Computed values

Q: What does HSE give for a neutral Sc interstitial in Sc₁₀Ga₃Bi₃ [#189] (relative to the pure elements, supercell of 32 atoms) (remark: doubtful: it includes the strain energy of another functional's geometry)?
A: The formation energy is 2.57 eV.

Task: estimate the r²SCAN+rVV10 result for substitutional Rh on the Ni site (site 1 of 2) in Mg₂Ni₃O₈ [#12] (substitution level 1/6).
Answer: net spin moment of the cell 1 μB and largest spin moment on one atom 0.587 μB

Task: estimate the BEEF-vdW result for a neutral Ga interstitial in Y6GaBi2 [P-62m] (27-atom cell).
Answer: density of states within about 0.4 eV of the Fermi level 1.083 states/eV per atom

Task: estimate the GGA-PBEsol result for Sc₂Mn₃Al [#166].
Answer: density of states within about 0.4 eV of the Fermi level 0.981 states/eV per atom

Q: What does r²SCAN+SOC give for a (110)-oriented surface of Ca₄Au₅In [#123] (10.1 Å thick film) (remark: doubtful)?
A: The density of states within about 0.2 eV of the Fermi level is 0.642 states/eV per atom.

Q: What does GGA-PBEsol give for the (010) surface of Si2CGe [C2/m] (5.3 Å film)?
A: The mean distance to the nearest neighbour is 1.929 Å, the distance between the film's outermost nuclei is 4.495 Å and the shortest distance between two atoms is 1.339 Å.

Task: estimate the HISS result for a (100)-oriented surface of InAl₂P₂As [#119] (4.0 Å thick film) (remark: doubtful: it includes the strain energy of another functional's geometry).
Answer: surface energy 0.71 J/m²

Task: estimate the GGA-PBEsol result for a neutral Sb vacancy defect in Sc₆Sb₂As₃Te [#12] (relative to the pure elements, supercell of 36 atoms).
Answer: formation energy 2.68 eV

Q: What does SevenNet-l3i5 (machine-learned potential) give for Mg4NiCu2 [R-3m]?
A: The formation energy is -0.06 eV per atom.

Task: estimate the GGA-PBEsol result for a (110)-oriented surface of Fe₂Ir₃Zn [#123] (3.8 Å thick film).
Answer: mean distance to the nearest neighbour 2.468 Å, distance between the film's outermost nuclei 2.465 Å and shortest distance between two atoms 2.435 Å

Q: What does vdW-DF2 give for CrB-type NbB [Cmcm]?
A: The density of states within about 0.4 eV of the Fermi level is 0.254 states/eV per atom.

Q: What does SG4 give for a (001)-oriented surface of Ta₂WMo₈ [#12] (20.5 Å thick film) (remark: doubtful: it includes the strain energy of another functional's geometry)?
A: The surface energy is 3.69 J/m².

Q: What does HSE give for Ba11SrZn12Ga4 [P1]?
A: The density of states within about 0.4 eV of the Fermi level is 0.699 states/eV per atom.

Q: What does r²SCAN give for a neutral Co-on-V antisite in VCo2Ga3 [P4/mmm] (24-atom cell) (remark: doubtful)?
A: The largest shift of a host atom is 0.051 Å.

Task: estimate the BLYP result for YZrPSe [#160].
Answer: density of states within about 0.4 eV of the Fermi level 0.362 states/eV per atom

Task: estimate the r²SCAN+rVV10 result for a nanosheet of PbClI [#156] (4 layers thick).
Answer: mean distance to the nearest neighbour 3.024 Å, height between the outermost atoms 22.36 Å and mean spacing of the layers 6.340 Å

Task: estimate the r²SCANh result for B3Si [Imma].
Answer: calculated widest gap near the Fermi level 2.050 eV and calculated gap between filled and empty levels 2.050 eV
Experiment gives B3Si (Imma) a band gap of 2.0 eV (diffuse reflectance).

Q: What does GGA-PBEsol give for a neutral Os vacancy defect in Cs₂OsCl₄Br₂ [#139] (supercell of 36 atoms)?
A: The density of states within about 0.4 eV of the Fermi level is 0.772 states/eV per atom, the spin polarisation near the Fermi level is -5.04 %, the net spin moment of the cell is 8.035 μB and the largest spin moment on one atom is 1.740 μB.

Q: What does GGA-PBEsol give for a (100)-oriented surface of AgCuHgSiS₄ [#82] (5.5 Å thick film)?
A: The electron affinity is 4.67 eV.

Task: estimate the LDA result for Hf₄Si₄Te₃S [#107] (remark: doubtful: it includes the strain energy of another functional's geometry).
Answer: energy of mixing from HfSiS and HfSiTe in the P4/nmm structure 38.68 meV/atom

Task: estimate the LDA result for Cd₃HgS₄ [#38] (remark: doubtful: it includes the strain energy of another functional's geometry).
Answer: energy of mixing from HgS and CdS in the P42/mnm structure 3.146 meV/atom

Task: estimate the GGA-PBEsol result for substitutional Rb on the Ba site in BaNi₃Ga₂ [#2] (substitution level 1/4).
Answer: density of states within about 0.4 eV of the Fermi level 0.690 states/eV per atom

Q: What does PBEsol+D3(BJ) give for substitutional Bi on the Se site in Hg₃Se₂Cl₂ [#199] (substitution level 1/8)?
A: The net spin moment of the cell is 1 μB and the largest spin moment on one atom is 0.294 μB.

Q: What does GGA-PBEsol give for Li₃NdBi₂ [#164]?
A: The density of states within about 0.2 eV of the Fermi level is 1.439 states/eV per atom, the spin polarisation near the Fermi level is 88.68 % and the largest spin moment on one atom is 3.319 μB.

Q: What does PBEsol+DMFT give for Hf2TiV2N5 [R3m]?
A: The largest lasting moment of a d shell in the paramagnet is 1.284 μB and the largest instantaneous moment of a d shell is 2.112 μB.

Q: What does DSH give for substitutional Cd on the Pb site (6-fold site) in tetragonal trilead tetraoxide (substitution level 1/12) (remark: doubtful: the moment doesn't fit the electron count, so bands are partly filled on this k-mesh)?
A: The calculated widest gap near the Fermi level is 1.717 eV, the calculated gap between filled and empty levels is 0.000 eV, the net spin moment of the cell is 1 μB and the largest spin moment on one atom is 0.103 μB.
When undoped Pb3O4 (P42/mbc) is measured, the band gap is 2.1 eV (powder, optical).

Task: estimate the rVV10 result for a nanosheet of PdZrWSe₆ [#8] (2 layers thick).
Answer: density of states within about 0.2 eV of the Fermi level 0.286 states/eV per atom

Q: What does HSE give for HgTl₂SnI₄ [#12]?
A: The volume is 41.6 Å³ per atom.

Task: estimate the r²SCAN result for Cd₃ZnSe₄ [#38].
Answer: lattice constant a 4.242 Å, lattice constant b 8.514 Å and lattice constant c 12.06 Å

Task: estimate the HSE result for substitutional C on the N site in Y₅N [#166] (substitution level 1/4).
Answer: density of states within about 0.4 eV of the Fermi level 0.904 states/eV per atom

Task: estimate the r²SCAN+D3(BJ)-ATM+SOC result for Cs₂AgCl [#63] (remark: doubtful: it includes the strain energy of another functional's geometry).
Answer: formation energy -1.09 eV per atom

Task: estimate the AM05 result for a (112̄0)-oriented surface of BaSr₂Mg₂In₂ [#166] (7.8 Å thick film) (remark: doubtful: it includes the strain energy of another functional's geometry).
Answer: surface energy 0.71 J/m²